Simulation summary

Formula & Space group & Functional & Average volume per atom [Å3/atom] & experiment \\
\hline
La2Co2O3Se2 & I4/mmm & DFT (r2SCAN) & 16.9 & volume = 16.84 Å³/atom (300 K, diffraction) \\
Rb2LiBr3 & Cmcm & r²SCAN+rVV10 & 31.9 & - \\
SrAlPbH & P3m1 & r²SCANh & 22.9 & - \\
Ag3Ta4O12 & Im-3 & DFT (r2SCAN) & 12.4 & - \\